Computed values

When CaZrCd4Sb4 in P2/m is calculated with RPBE, the volume is 29.1 Å³ per atom.
We ran r2SCAN on FeCoSi4 in R-3m and found that its volume is 12.6 Å³ per atom.
We ran PBEsol on GdCo5 in P6/mmm and found that its volume is 13.2 Å³ per atom. Experiment gives it a volume of 14.12 Å³/atom (diffraction).
We ran r²SCAN+rVV10 on WMo3STe7 in Pm and found that its volume is 25.2 Å³ per atom.
We ran SevenNet-0 (machine-learned potential) on MnRhCd2 in Fm-3m (pressure: 3 GPa) and found that its volume is 16.8 Å³ per atom.
We ran GFN1-xTB (tight binding) on ZrTi6N7 in C2/m (+1.5% biaxial strain in the (001) plane) and found that its volume is 9.4 Å³ per atom.
We ran PBEsol on hcp zinc and found that its volume is 14.0 Å³ per atom. Measurements on it find a volume of 15.21 Å³/atom (diffraction).
When strontium manganite in I4/mcm is calculated with PBE, the volume is 11.2 Å³ per atom. As measured, SrMnO3 (P63/mmc) has a volume of 11.64 Å³/atom (diffraction).
When TaNbN in Cm (+0.8% biaxial strain in the (001) plane) is calculated with MACE-MPA-0 (machine-learned potential), the volume is 13.8 Å³ per atom.
We ran PBE on Pb2HfTiO6 in Fm-3m and found that its volume is 13.3 Å³ per atom.
When Ta3Mo3ZnGe in R3 (+0.8% uniaxial deformation along [0001]) is calculated with PET-OMAD-S (machine-learned potential), the volume is 15.7 Å³ per atom.
We ran vdW-DF2 on HZO in Pc (under biaxial strain of +1% in the (010) plane) and found that its volume is 12.7 Å³ per atom.